Relaxed structures from a DFT study of Co on Ga's site in ZnInGaO4 (R3m)

They can include metastable forms and reference structures, such as a clean host or a free molecule. Learned potentials proposed many of the starting structures, and made any amorphous part.

A periodic cell (CoGa8In9O36Zn9, charge +1, net moment 5 μB), relaxed in DD-RSH-CAM with forces of up to 0.21 eV/Å left:
63
Lattice="-4.966 -8.6013 0 4.966 -8.6013 0 -1.6553 -4.7785 8.5883" pbc="T T T"
Zn -4.964 -8.605 0.004
Zn 1.652 -8.605 0
Zn -0.007 -5.733 0
Zn 3.31 -5.733 0
O 0.015 -15.285 0.587
O -1.643 -12.415 0.583
O 1.654 -12.426 0.591
O -3.31 -9.56 0.571
O -0.004 -9.576 0.583
O 3.31 -9.577 0.586
O -1.671 -6.687 0.59
O 1.653 -6.691 0.563
O -0.013 -3.814 0.589
O -0.001 -17.204 2.51
Ga -0.02 -15.293 2.53
O -1.661 -14.341 2.507
O 1.658 -14.251 2.512
Ga -1.664 -12.444 2.532
Co 1.656 -12.426 2.537
O -3.307 -11.477 2.513
O 0.076 -11.514 2.51
O 3.237 -11.516 2.512
Ga -3.307 -9.561 2.526
Ga 0.011 -9.542 2.532
Ga 3.301 -9.542 2.53
O -1.648 -8.603 2.513
O 1.656 -8.596 2.507
Ga -1.632 -6.695 2.535
Ga 1.656 -6.692 2.527
O 0.009 -5.741 2.509
Ga 0.014 -3.844 2.535
O 1.654 -12.425 4.441
O -1.653 -18.181 4.458
O -3.311 -15.294 4.476
O 0.019 -15.286 4.459
O -4.981 -12.416 4.467
O -1.637 -12.414 4.465
O -3.31 -9.56 4.469
O -0.001 -9.581 4.465
O -1.672 -6.684 4.467
In 0.001 -17.206 5.51
In -1.654 -14.334 5.521
In -3.309 -11.466 5.525
In -1.658 -8.607 5.525
In 1.653 -8.607 5.521
In -0.002 -5.734 5.534
In 1.653 -14.342 5.556
In -0.008 -11.465 5.567
In 3.314 -11.466 5.556
O -1.651 -16.251 6.568
O -3.311 -13.373 6.58
O 0.002 -13.381 6.588
O -4.967 -10.507 6.584
O -1.663 -10.51 6.594
O 1.656 -10.516 6.588
O -0.007 -7.651 6.58
O -3.317 -7.649 6.583
O -1.665 -4.774 6.59
Zn -1.671 -16.24 8.545
Zn -3.314 -13.381 8.579
Zn -4.964 -10.531 8.557
Zn -3.296 -7.643 8.556
Zn -0.002 -7.646 8.579

A periodic cell (CoGa8In9O36Zn9, charge +2, net moment 6 μB), relaxed in HSE06 with forces of up to 0.19 eV/Å left:
63
Lattice="-4.966 -8.6013 0 4.966 -8.6013 0 -1.6553 -4.7785 8.5883" pbc="T T T"
Zn -1.659 -14.327 0.015
Zn -4.955 -8.61 0.026
Zn 1.643 -8.606 0.015
Zn -0.013 -5.729 0.002
O 1.646 -12.422 0.245
O 1.648 -6.689 0.548
O 0.019 -15.284 0.584
O -1.649 -12.403 0.579
O -3.299 -9.567 0.562
O -0.018 -9.578 0.58
O 3.311 -9.581 0.584
O -1.671 -6.698 0.593
O -0.003 -3.81 0.593
O 0.138 -11.551 2.444
O -0.003 -17.203 2.516
Ga -0.021 -15.291 2.528
O -1.663 -14.342 2.506
O 1.663 -14.191 2.461
Ga -1.66 -12.445 2.526
O 3.188 -11.551 2.461
O -3.305 -11.482 2.537
Ga -3.303 -9.564 2.518
Ga 0.014 -9.546 2.526
Ga 3.298 -9.542 2.528
O -1.642 -8.603 2.537
O 1.656 -8.594 2.506
Ga -1.626 -6.697 2.538
Ga 1.653 -6.691 2.518
O 0.008 -5.74 2.513
Ga 0.019 -3.847 2.538
Co 1.656 -12.427 2.786
O -1.659 -18.221 4.452
O -3.315 -15.291 4.471
O 0.05 -15.26 4.452
O -5.018 -12.403 4.466
O -1.596 -12.397 4.457
O -3.31 -9.56 4.464
O 0.004 -9.625 4.457
O -1.701 -6.658 4.465
O 1.653 -12.424 4.574
In 0.003 -17.206 5.48
In -1.654 -14.326 5.503
In -3.307 -11.466 5.501
In -1.658 -8.608 5.5
In 1.647 -8.61 5.503
In -0.006 -5.732 5.535
In 1.655 -14.368 5.647
In 3.338 -11.455 5.648
In -0.034 -11.451 5.672
O -1.65 -16.251 6.538
O -3.309 -13.363 6.571
O -0.013 -13.394 6.621
O -4.944 -10.493 6.596
O -1.692 -10.493 6.616
O 1.66 -10.497 6.622
O -3.317 -7.676 6.594
O -0.015 -7.658 6.571
O -1.655 -4.78 6.633
Zn -1.75 -16.195 8.485
Zn -4.954 -10.61 8.533
Zn -3.222 -7.61 8.531
Zn -3.317 -13.381 8.555
Zn -0.004 -7.644 8.555

A periodic cell (CoGa8In9O36Zn9, charge +1, net moment 3 μB), relaxed in HSE06 with forces of up to 0.22 eV/Å left:
63
Lattice="-4.966 -8.6013 0 4.966 -8.6013 0 -1.6553 -4.7785 8.5883" pbc="T T T"
Zn -3.311 -5.766 0.003
Zn -1.629 -2.854 0.005
O -0.002 -15.295 0.565
O -1.642 -12.422 0.572
O 1.645 -12.423 0.63
O -3.311 -9.56 0.553
O 0.002 -9.573 0.572
O 3.31 -9.556 0.565
O -1.656 -6.695 0.571
O 1.653 -6.691 0.551
O 0.002 -3.825 0.57
O 0.003 -17.206 2.513
Ga -0.006 -15.295 2.526
O -1.658 -14.345 2.515
O 1.659 -14.282 2.484
Ga -1.678 -12.449 2.528
Co 1.615 -12.405 2.535
O -3.312 -11.474 2.515
O 0.056 -11.503 2.512
O 3.265 -11.501 2.482
Ga -3.309 -9.56 2.524
Ga 3.309 -9.554 2.525
Ga 0.009 -9.528 2.529
O -1.653 -8.6 2.515
O 1.661 -8.597 2.515
Ga -1.646 -6.686 2.532
Ga 1.656 -6.692 2.522
O 0.006 -5.739 2.524
Ga -0.001 -3.836 2.531
O 1.665 -12.431 4.393
O -1.651 -18.176 4.469
O -3.307 -15.295 4.48
O 0.016 -15.289 4.469
O -4.974 -12.414 4.477
O -1.635 -12.415 4.464
O -3.308 -9.561 4.481
O 0 -9.582 4.465
O -1.67 -6.691 4.477
In 0.006 -17.207 5.529
In -1.654 -14.336 5.526
In -3.311 -11.465 5.543
In -1.66 -8.605 5.543
In 1.655 -8.606 5.527
In 0 -5.736 5.536
In 1.655 -14.356 5.552
In -0.013 -11.463 5.562
In 3.326 -11.46 5.552
O -1.647 -16.253 6.591
O -3.306 -13.376 6.589
O 0.013 -13.374 6.581
O -4.967 -10.499 6.62
O -1.661 -10.511 6.601
O 1.656 -10.53 6.582
O -3.323 -7.653 6.62
O -0.002 -7.653 6.589
O -1.676 -4.767 6.58
Zn -1.683 -16.233 8.547
Zn -3.314 -13.382 8.568
Zn 0.001 -13.378 8.57
Zn -1.659 -10.513 8.576
Zn 1.652 -10.518 8.571
Zn -0.002 -7.646 8.568
Zn -1.655 -4.781 8.571

A periodic cell (CoGa8In9O36Zn9, net moment 4 μB), relaxed in HSE06 with forces of up to 0.13 eV/Å left:
63
Lattice="-4.966 -8.6013 0 4.966 -8.6013 0 -1.6553 -4.7785 8.5883" pbc="T T T"
O 1.653 -12.432 0.516
O 0.006 -15.29 0.564
O -1.659 -12.424 0.557
O -3.31 -9.558 0.559
O -0.005 -9.556 0.557
O 3.31 -9.555 0.555
O -1.664 -6.689 0.563
O 1.654 -6.688 0.555
O 0.001 -3.824 0.555
O -0.001 -17.209 2.51
Ga -0.015 -15.303 2.526
O -1.655 -14.335 2.51
O 1.658 -14.334 2.516
Co 1.655 -12.487 2.523
Ga -1.648 -12.421 2.523
O -3.308 -11.471 2.514
O 0.015 -11.472 2.503
O 3.299 -11.473 2.502
Ga -3.309 -9.56 2.525
Ga 0.007 -9.565 2.525
Ga 3.307 -9.566 2.523
O -1.65 -8.607 2.514
O 1.657 -8.602 2.51
Ga -1.637 -6.702 2.525
Ga 1.657 -6.691 2.521
O 0.004 -5.734 2.51
Ga -0.004 -3.82 2.52
O -1.654 -18.158 4.474
O -3.311 -15.29 4.472
O 0.009 -15.289 4.471
O -4.967 -12.428 4.47
O -1.651 -12.426 4.474
O 1.656 -12.429 4.51
O -3.31 -9.556 4.475
O 0.002 -9.558 4.479
O -1.661 -6.687 4.471
In -0.003 -17.199 5.547
In -1.656 -14.34 5.543
In -3.312 -11.47 5.535
In 0.002 -11.47 5.548
In 3.308 -11.469 5.538
In -1.658 -8.599 5.543
In 1.659 -8.597 5.543
In 0.001 -5.734 5.541
In 1.654 -14.336 5.566
O -1.658 -16.243 6.596
O -3.312 -13.375 6.594
O -0.012 -13.382 6.604
O -4.968 -10.515 6.585
O -1.66 -10.512 6.596
O 1.655 -10.505 6.602
O -3.311 -7.645 6.599
O -0.004 -7.644 6.594
O -1.648 -4.779 6.603
Zn 1.649 -16.25 8.584
Zn -1.654 -16.249 8.58
Zn -3.312 -13.381 8.573
Zn -0.005 -13.381 8.58
Zn -4.968 -10.513 8.554
Zn -1.66 -10.512 8.574
Zn 1.656 -10.51 8.578
Zn -0.001 -7.645 8.573
Zn -1.655 -4.78 8.579

A periodic cell (CoGa8In9O36Zn9, charge +4, net moment 6 μB), relaxed in DD-RSH-CAM with forces of up to 0.11 eV/Å left:
63
Lattice="-4.966 -8.6013 0 4.966 -8.6013 0 -1.6553 -4.7785 8.5883" pbc="T T T"
O -3.292 -9.567 0.175
O 1.669 -6.696 0.167
O 1.662 -12.424 0.272
O 0.007 -15.292 0.604
O -1.596 -12.406 0.641
O 0.014 -9.616 0.641
O 3.315 -9.563 0.604
O -1.651 -6.696 0.595
O 0.007 -3.824 0.594
O 0.098 -17.259 2.419
O -1.757 -14.401 2.418
O -3.321 -11.38 2.424
O -1.738 -8.637 2.425
O 1.661 -8.483 2.419
O 0.078 -5.779 2.42
Ga -0.008 -15.318 2.529
O 1.659 -14.28 2.458
Ga -1.761 -12.488 2.543
O 0.104 -11.53 2.514
O 3.262 -11.502 2.455
Ga 3.329 -9.538 2.528
Ga 0.002 -9.434 2.542
Ga -1.643 -6.699 2.533
Ga 0.014 -3.83 2.532
Co 1.783 -12.499 2.75
Ga -3.304 -9.562 2.822
Ga 1.64 -6.682 2.826
O -1.644 -18.154 4.43
O 0 -15.304 4.431
O -4.947 -12.438 4.444
O -1.616 -12.415 4.414
O 0.011 -9.597 4.414
O -1.633 -6.7 4.445
O -3.314 -15.29 4.632
O 1.642 -12.417 4.583
O -3.294 -9.567 4.63
In -0.005 -17.201 5.585
In 1.667 -14.366 5.562
In -1.623 -14.329 5.558
In -3.301 -11.497 5.59
In 0 -11.468 5.633
In 3.344 -11.462 5.562
In -1.625 -8.596 5.59
In 1.667 -8.633 5.557
In -0.01 -5.728 5.613
O -1.639 -16.256 6.577
O -3.271 -13.368 6.604
O -0.002 -13.411 6.597
O -4.972 -10.525 6.6
O -1.639 -10.522 6.602
O 1.683 -10.495 6.596
O 0.01 -7.686 6.604
O -3.302 -7.633 6.597
O -1.655 -4.778 6.592
Zn -1.759 -16.185 8.476
Zn -4.961 -10.651 8.545
Zn -3.191 -7.582 8.544
Zn -3.192 -19.058 8.557
Zn 0.012 -13.509 8.559
Zn -3.196 -13.326 8.563
Zn 3.215 -13.325 8.557
Zn -1.751 -10.457 8.567
Zn 0.011 -7.772 8.564

A periodic cell (CoGa8In9O36Zn9, charge +1, net moment 3 μB), relaxed in DD-RSH-CAM with forces of up to 0.13 eV/Å left:
63
Lattice="-4.966 -8.6013 0 4.966 -8.6013 0 -1.6553 -4.7785 8.5883" pbc="T T T"
Zn -1.657 -14.327 0.019
Zn -4.954 -8.611 0.021
Zn 1.645 -8.606 0.02
Zn -0.003 -5.735 0.001
O 1.644 -12.421 0.198
O 0.003 -15.299 0.575
O -1.66 -12.407 0.582
O -3.297 -9.567 0.573
O -0.019 -9.563 0.582
O 3.316 -9.557 0.572
O -1.646 -6.712 0.576
O 1.654 -6.69 0.568
O 0.022 -3.823 0.574
O 1.674 -14.253 2.427
O 3.242 -11.528 2.418
O 0.002 -17.207 2.514
Ga 0.008 -15.285 2.524
O -1.648 -14.334 2.505
Ga -1.658 -12.429 2.533
O -3.313 -11.477 2.541
O 0.073 -11.508 2.463
Ga -3.304 -9.563 2.526
Ga 0.003 -9.554 2.534
Ga 3.306 -9.575 2.523
O -1.65 -8.599 2.542
O 1.656 -8.609 2.505
Ga -1.649 -6.683 2.536
Ga 1.656 -6.691 2.519
O 0.001 -5.736 2.512
Ga -0.01 -3.832 2.533
Co 1.622 -12.42 2.793
O -1.657 -18.201 4.456
O -3.309 -15.294 4.459
O 0.035 -15.272 4.456
O -5.002 -12.413 4.471
O -1.616 -12.409 4.467
O -3.311 -9.558 4.474
O 0.005 -9.601 4.469
O -1.684 -6.668 4.473
O 1.642 -12.421 4.623
In -0.001 -17.204 5.498
In -1.653 -14.329 5.508
In -3.309 -11.473 5.509
In -1.651 -8.604 5.511
In 1.65 -8.608 5.509
In -0.003 -5.734 5.53
In 1.652 -14.351 5.626
In 3.32 -11.461 5.621
In -0.022 -11.457 5.657
O -1.656 -16.248 6.546
O -3.311 -13.375 6.567
O -0.027 -13.399 6.625
O -4.952 -10.504 6.588
O -1.683 -10.499 6.602
O 1.658 -10.483 6.625
O -3.313 -7.664 6.589
O -0.004 -7.649 6.567
O -1.642 -4.786 6.623
Zn -1.783 -16.174 8.5
Zn -4.953 -10.65 8.548
Zn -3.313 -13.383 8.56
Zn -3.191 -7.593 8.552
Zn 0 -7.646 8.56

A periodic cell (CoGa8In9O36Zn9, net moment 2 μB), relaxed in DD-RSH-CAM:
63
Lattice="-4.966 -8.6013 0 4.966 -8.6013 0 -1.6553 -4.7785 8.5883" pbc="T T T"
Zn 1.653 -14.336 0.021
Zn 0.001 -11.471 0.024
Zn 3.308 -11.47 0.021
O -0.01 -15.297 0.561
O -1.662 -12.436 0.559
O -3.316 -9.556 0.562
O 0.004 -9.549 0.559
O 3.309 -9.55 0.561
O -1.649 -6.693 0.565
O 1.653 -6.692 0.566
O 0.003 -3.831 0.565
O 1.656 -12.427 0.652
O 0.003 -17.206 2.51
Ga 0 -15.296 2.526
O 1.655 -14.363 2.491
O -1.654 -14.341 2.509
Ga -1.655 -12.429 2.525
O -3.308 -11.469 2.504
O -0.018 -11.46 2.486
O 3.333 -11.457 2.492
Ga -3.311 -9.559 2.529
Ga 0.002 -9.558 2.525
Ga 3.313 -9.558 2.526
O -1.655 -8.606 2.504
O 1.659 -8.603 2.51
Ga -1.655 -6.695 2.526
Ga 1.658 -6.694 2.53
O 0.003 -5.738 2.518
Ga 0.003 -3.824 2.527
Co 1.658 -12.428 2.573
O 1.659 -12.428 4.42
O -1.653 -18.158 4.483
O -3.305 -15.296 4.483
O -0.001 -15.296 4.483
O -4.964 -12.421 4.481
O -1.657 -12.428 4.476
O -3.311 -9.559 4.482
O 0.001 -9.557 4.476
O -1.659 -6.697 4.48
In 0 -17.204 5.538
In -1.656 -14.338 5.537
In 1.654 -14.349 5.527
In -3.312 -11.468 5.539
In -0.01 -11.464 5.513
In 3.321 -11.463 5.527
In -1.658 -8.603 5.539
In 1.656 -8.602 5.538
In 0 -5.736 5.526
O -1.652 -16.25 6.605
O -3.315 -13.38 6.584
O 0.012 -13.369 6.566
O -4.967 -10.505 6.605
O -1.657 -10.513 6.582
O 1.651 -10.531 6.566
O -3.319 -7.65 6.605
O -0.003 -7.644 6.584
O -1.67 -4.771 6.565
Zn -3.314 -13.382 8.578
Zn 0.002 -13.376 8.566
Zn -1.655 -10.516 8.574
Zn 1.65 -10.52 8.566
Zn -0.002 -7.646 8.578
Zn -1.659 -4.779 8.565

A periodic cell (CoGa8In9O36Zn9, net moment 4 μB), relaxed in DD-RSH-CAM:
63
Lattice="-4.966 -8.6013 0 4.966 -8.6013 0 -1.6553 -4.7785 8.5883" pbc="T T T"
O 1.655 -12.437 0.527
O 0.004 -15.291 0.574
O -1.659 -12.425 0.568
O -3.311 -9.557 0.57
O -0.004 -9.556 0.567
O 3.31 -9.555 0.566
O -1.662 -6.69 0.574
O 1.653 -6.688 0.57
O 0 -3.824 0.568
O 0 -17.207 2.511
Ga -0.011 -15.301 2.531
O -1.654 -14.336 2.512
O 1.656 -14.328 2.511
Co 1.66 -12.478 2.526
Ga -1.65 -12.421 2.527
O -3.309 -11.47 2.511
O 0.009 -11.471 2.5
O 3.303 -11.471 2.501
Ga -3.309 -9.56 2.529
Ga 0.004 -9.565 2.528
Ga 3.308 -9.563 2.528
O -1.651 -8.605 2.512
O 1.657 -8.603 2.511
Ga -1.642 -6.7 2.53
Ga 1.656 -6.692 2.527
O 0.002 -5.735 2.513
Ga -0.001 -3.821 2.525
O -1.654 -18.159 4.475
O -3.31 -15.291 4.474
O 0.007 -15.291 4.473
O -4.968 -12.425 4.47
O -1.651 -12.424 4.474
O 1.656 -12.43 4.505
O -3.309 -9.556 4.475
O 0 -9.56 4.477
O -1.66 -6.689 4.472
In -0.002 -17.203 5.542
In -1.656 -14.335 5.537
In -3.31 -11.47 5.53
In 0.001 -11.47 5.542
In 3.307 -11.47 5.536
In -1.655 -8.602 5.538
In 1.655 -8.603 5.536
In -0.001 -5.733 5.533
In 1.655 -14.333 5.559
O -1.659 -16.243 6.582
O -3.314 -13.376 6.583
O -0.01 -13.381 6.594
O -4.968 -10.517 6.574
O -1.661 -10.512 6.587
O 1.655 -10.508 6.591
O -3.31 -7.644 6.586
O -0.003 -7.643 6.582
O -1.649 -4.779 6.593
Zn -1.652 -16.25 8.583
Zn 1.65 -16.25 8.584
Zn -3.312 -13.382 8.575
Zn -0.005 -13.38 8.583
Zn -4.968 -10.517 8.558
Zn -1.659 -10.512 8.577
Zn 1.655 -10.511 8.581
Zn -0.001 -7.645 8.576
Zn -1.655 -4.78 8.581
